Compound & Symmetry & System & Functional & Remark & Result & observed \\
\hline
Al₂Ga₃P₂Sb₃ & R3m & shear strain of +6.75% between the [112̄0] and [11̄00] directions & PBEsol & without LO-TO splitting & maximum zone-center phonon frequency (no LO-TO splitting) 409 cm⁻¹ & - \\
hexagonal SnFe₃ & - & (0001)-plane biaxial strain: +1.2% & HSE06 & - & volume per atom 15.0 Å3/atom & unstrained SnFe3 (P63/mmc): volume = 13.98 Å³/atom (diffraction) \\
SnCuF₆ & P1̄ & ε = -4.5% along [010], all other strain components zero & r2SCAN & - & total magnetic moment per atom 0.12 μB/atom & - \\
HgCd₄Te₅ & I4̄ & - & PBEsol & - & bulk modulus K 41 GPa & - \\
In₂Pd₃ & I4/mmm & - & optB88-vdW & - & D(E) averaged from about 0.2 eV below to about 0.2 eV above EF 0.346 states/eV per atom & - \\
RbLi2VO4 & I-42m & on the lattice of KLi2VO4 & MS2 & - & calculated smallest direct gap 4.048 eV & - \\
ZnK₂O₂ & I4/mmm & - & PBEsol & doubtful & directionally averaged hole effective mass (harmonic mean) 2.451 m₀ & - \\
zinc-blende gallium arsenide & F4̄3m & uniaxial strain ∥ [001]: +3% & SCAN & - & volume per atom 23.1 Å3/atom & unstrained GaAs (F-43m): volume = 22.59 Å³/atom (diffraction) \\